* K₂HfTeO₆ (Fm-3m): RS-DDH calculated minimum direct band gap 5.163 eV
* ferroelectric LiNbO3 (R3c), +2% biaxial strain in the (0001) plane: HSE06 calculated minimum direct band gap 5.035 eV [experiment: unstrained LiNbO3 (R3c): smallest direct gap = 4.0 eV (single crystal, 298 K, direct transition)]
* Li2SrSiO4 (I-42m): B3LYP calculated minimum direct band gap 7.808 eV
* In₂SSe₂ (Cm): DD-RSH-CAM calculated minimum direct band gap 1.535 eV
* Ca₆ZrSe₈ (Fm-3m), -2.4% isotropic strain within the (111) plane: LDA calculated minimum direct band gap 1.411 eV
* BaSi₂ (P4₃32): evGW0@r2SCAN (remark: doubtful) calculated minimum direct band gap 0.319 eV [experiment: BaSi2 (Pnma): smallest direct gap = 1.39 eV (film, 500 nm, 295 K, direct absorption edge from photocurrent spectrum)]
* antifluorite Mg₂Si: HSE06 calculated minimum direct band gap 2.606 eV [experiment: smallest direct gap = 2.27 eV (antifluorite, E0 transition at k = 0, tentative assignment, electroreflectance)]
* ordered W₀.₅Mo₀.₅S₂ (P-6m2), +3% isotropic strain within the (0001) plane: HSE06+D3(BJ) calculated minimum direct band gap 1.546 eV [experiment: unstrained W0.5Mo0.5S2 (alloy, 2H, P63/mmc): smallest direct gap = 1.94 eV (80 K, reflectance spectroscopy)]